At the revPBE level, tetragonal ordered PbZr$_{0.5}$Hf$_{0.5}$O$_3$ (P4/mmm, no. 123) (remark: doubtful: it includes the strain energy of another functional's geometry) shows a formation energy per atom of -2.4 eV/atom. At the GGA-PBE level, cubic Cd2 Li1 Ru1 (Fm-3m, no. 225) shows an average band velocity magnitude at E$_F$ of 4.324 10⁵ m/s, a Hill shear modulus of 31.59 GPa, an E$_{VRH}$ of 84.48 GPa, an elastic stiffness coefficient c$_{11}$ of 103.1 GPa, an elastic stiffness coefficient c$_{12}$ of 78.17 GPa and an elastic stiffness coefficient c$_{44}$ of 57.70 GPa. According to r²SCAN, monoclinic Bi1 Na1 O6 Ti1 Zr1 (Cm, no. 8) (remark: doubtful) has a m$_e$* of 2.68 m₀. At the DFT-LDA level, orthorhombic Ge1 Pb3 Sn2 (Imm2, no. 44) (remark: doubtful: it includes the strain energy of another functional's geometry) shows a formation energy per atom of 0.2 eV/atom. At the RPBE level, a sheet of WMoTe4 shows an ionization energy of 4.7 eV. According to r²SCAN, L10 iron palladium (at 5 GPa) has a DOS within ~0.2 eV of E$_F$ of 0.592 states/eV per atom, an average band velocity magnitude at E$_F$ of 5.179 10⁵ m/s, a spin polarization near E$_F$ of -57.78 % and a largest local spin magnetic moment μ$_{spin}$ of 3.197 μB. Experimentally, FePd (P4/mmm) at ambient pressure has an ordered moment of 3.01 μB (for Fe, extrapolated from room temperature to 0 K, by neutron diffraction). At the GGA-PBE level, Ca2V2O5 (Pbam) (+1.2% uniaxial strain along [100]) (remark: not the ground state) shows a DOS within ~0.4 eV of E$_F$ of 0.519 states/eV per atom, a spin polarization near E$_F$ of 61.07 %, a largest local spin magnetic moment μ$_{spin}$ of 1.564 μB, a strain energy of 0.562 meV/atom and a σ (uniaxial, tension positive) of 1.311 GPa. According to SevenNet-l3i5 (machine-learned potential), titanium(IV) oxide(B) (C2/m, no. 12) (+3% biaxial strain in the (001) plane, other dimensions held) has a strain energy of 25.76 meV/atom and a mean in-plane stress σ$_∥$ (positive = tensile) of 10.22 GPa. According to PET-OMAD-S (machine-learned potential), hexagonal titanium orthosilicate (P-6m2, no. 187) (+3% uniaxial strain along [1-100]) (remark: without LO-TO splitting) has an ω$_{max}$(Γ) of 1181 1/cm. According to GGA-PBEsol, sylvanite (AuAgTe$_4$) (-3% biaxial strain in the (100) plane) has a lattice parameter a of 8.980 Å, a lattice parameter b of 4.235 Å, a lattice parameter c of 9.802 Å, a crystal density of 8.727 g/cc, an average nearest-neighbor distance of 2.707 Å and a shortest Ag–X distance (X in the first shell) of 2.736 Å. In experiments on AuAgTe4 (P2/c), b = 4.478 Å (X-ray structure refinement, on the paper's own axes). In experiments on unstrained AuAgTe4 (sylvanite, P2/c), the density is 8.161 g/cm³ (calculated from cell, X-ray cell). At the GGA-PBE level, orthorhombic Ca1 O6 Pb1 Ti2 (Pmm2, no. 25) shows a static dielectric constant of 22. Measurements on Ca0.50Pb0.50TiO3 (alloy) find a static permittivity of 525 (298 K, approximate, ~80 nm thick polycrystalline film). According to r²SCAN, spinel magnesium scandium sulfide (started as Fd-3m) has an energy relative to the I41/amd phase of 0.07 meV/atom. According to GGA-PBE, CuBiTeSe (Pmc21) (+3% biaxial strain in the (100) plane) has a strain energy of 6.436 meV/atom and a mean in-plane stress σ$_∥$ (positive = tensile) of 1.208 GPa. At the DFT-LDA level, tetragonal Hf1 O9 Pb3 Ti2 (P4mm, no. 99) (remark: doubtful: it includes the strain energy of another functional's geometry) shows a formation energy per atom of -2.7 eV/atom. According to GGA-PBEsol, cubic ordered MgSe$_{0.75}$S$_{0.25}$ (Pm-3m, no. 221) (+3.6% shear strain between [001] and [110]) has a strain energy of 3.538 meV/atom and a shear stress τ of 1.570 GPa. At the MACE-MPA-0 (machine-learned potential) level, orthorhombic ordered Zr$_{0.5}$Ti$_{0.5}$Ge (Pmmn, no. 59) shows a formation energy per atom of -0.5 eV/atom. According to GGA-PBEsol, Cd2ZnS2Se (P3m1) (+2.25% biaxial strain in the (0001) plane) has a lattice parameter a of 4.144 Å, a lattice parameter c of 19.86 Å, a crystal density of 4.872 g/cc, an average nearest-neighbor distance of 2.488 Å, a shortest S–X distance (X in the first shell) of 2.465 Å and a d$_{max}$ from S to its first coordination shell of 2.534 Å. According to MACE-MPA-0+D3(BJ) (machine-learned potential), orthorhombic ordered InP$_{0.2}$As$_{0.4}$Sb$_{0.4}$ (Imm2, no. 44) (+1.5% biaxial strain in the (001) plane) has a strain energy of 1.983 meV/atom and a mean in-plane stress σ$_∥$ (positive = tensile) of 0.696 GPa. At the GGA-PBE level, WIr3O8 (C2/m) (-0.75% biaxial strain in the (100) plane) shows a DOS within ~0.4 eV of E$_F$ of 0.414 states/eV per atom. According to GGA-PBEsol, monoclinic aluminum orthotantalate (C2/m, no. 12) (-2.4% biaxial strain in the (001) plane) has a hole conductivity effective mass (directional harmonic mean) of 2.442 m₀ and a mean in-plane stress σ$_∥$ (positive = tensile) of -10.50 GPa. According to PET-OMat-S (machine-learned potential), monoclinic Ge1 N4 Si2 (Pm, no. 6) (+1% uniaxial strain along [010]) has an atomic volume of 11 Å3/atom. According to GGA-PBEsol, monoclinic Co3 Ge1 Pt1 Si3 (Pm, no. 6) has a crystal density of 8.726 g/cc, an average nearest-neighbor distance of 2.292 Å, a lattice parameter a of 5.247 Å, a lattice parameter b of 3.219 Å, a lattice parameter c of 5.957 Å and a ∠(a, c) of the conventional cell of 90.33 degrees. According to vdW-DF2, monoclinic Pt1 Te4 Ti1 (P2/m, no. 10) (at 4 GPa) has a magnetization M of 0.0 μB per atom. At the revPBE level, tetragonal Ni3 Pd1 (P4/mmm, no. 123) (-2.4% uniaxial strain along [110]) shows a DOS within ~0.2 eV of E$_F$ of 1.735 states/eV per atom, a spin polarization near E$_F$ of -79.51 % and a largest local spin magnetic moment μ$_{spin}$ of 0.750 μB.